DFT results

| Crystal | Symmetry | System | Theory | Remark | Result | experimental value |
|---|---|---|---|---|---|---|
| Ba$_{2}$TiRuO$_{6}$ | P4/mmm | - | rVV10 | - | single-crystal elastic constant C13 103.0 GPa; single-crystal elastic constant C33 289.7 GPa; single-crystal elastic constant C44 102.0 GPa; ν$_{VRH}$ 0.255; polycrystalline longitudinal sound velocity 6.637 km/s; transverse elastic wave velocity in the polycrystal 3.804 km/s | - |
| matlockite-type SrFBr | - | shear strain of +3.6% between the [001] and [110] directions | DFT-LDA | - | effective mass of electrons 0.50 mₑ | - |
| Al$_{3}$P$_{2}$As | P3m1 | biaxial ε$_{∥}$ = +2.4%, (0001) plane | GGA-PBE | - | strain component in the direction normal to (0001) -1.149 % | - |
| K$_{3}$Ta$_{2}$NbO$_{9}$ | P$\bar{3}$m1 | - | GGA-PBE | - | atomic volume 13 Å^3/atom | - |
| YAlZrO$_{5}$ | Amm2 | external pressure of 6 GPa | HSE | - | calculated minimum vertical band gap 5.255 eV | - |
| B$_{6}$N$_{5}$P | R3 | - | PET-OMat-S (machine-learned potential) | - | single-crystal elastic constant C44 252.7 GPa; ν$_{VRH}$ 0.131; calculated Vickers hardness (empirical relation) 44.53 GPa; polycrystalline longitudinal sound velocity 14.43 km/s; transverse elastic wave velocity in the polycrystal 9.406 km/s; θ$_{D}$ from elastic constants 1614 K | - |
| Pb$_{2}$HfTiO$_{6}$ | Amm2 | - | SevenNet-l3i5 (machine-learned potential) | - | atomic volume 14 Å^3/atom | - |
| tetragonal PbTiO$_{3}$ | - | biaxial ε$_{∥}$ = -1%, (001) plane | RPBE | - | calculated minimum vertical band gap 2.860 eV | - |
| SnSiGe2 | Cm | - | GGA-PBEsol | - | density of electronic states g(E) within roughly 0.4 eV on either side of the Fermi level 0.088 states/eV per atom | - |
| SiSe$_{2}$ | P3$_{1}$21 | biaxial ε$_{∥}$ = +0.5%, (0001) plane | RPBE | - | atomic volume 29 Å^3/atom | unstrained SiSe2 (Ibam): volume 28.25 Å³/atom (diffraction) |
| LiScSTe | Pmm2 | - | GGA-PBE | - | softest optical mode frequency at q = 0 (negative if unstable) 75.85 cm-1 | - |
| Sr$_{2}$HfTiO$_{6}$ | P4/mmm | -0.5% uniaxial strain parallel to [100] | r²SCAN | - | effective mass of electrons 0.69 mₑ | - |
| Rh$_{5}$B$_{4}$ | P6$_{3}$/mmc | external pressure of 20 GPa | GGA-PBEsol | - | density of electronic states g(E) within roughly 0.4 eV on either side of the Fermi level 0.300 states/eV per atom | - |
| La$_{2}$TiGaO$_{6}$ | P4/mmm | external pressure of 20 GPa | PBEsol+U | doubtful | N(E$_{F}$) 0.305 states/eV per atom; spin polarization near the Fermi level 61.66 % | - |
| ZrMoCN | R3m | - | PET-OMAD-S (machine-learned potential) | - | E$_{f}$ -0.8 eV per atom | - |
| Ta2AsP | P-6m2 | P-6m2 order with 62% unlike pairs | GGA-PBE | - | calculated density 11.58 g cm⁻³; average nearest-neighbor distance ⟨d$_{NN}$⟩ 2.570 angstrom; unit-cell parameter a 6.741 angstrom; c-axis lattice parameter 6.819 angstrom | - |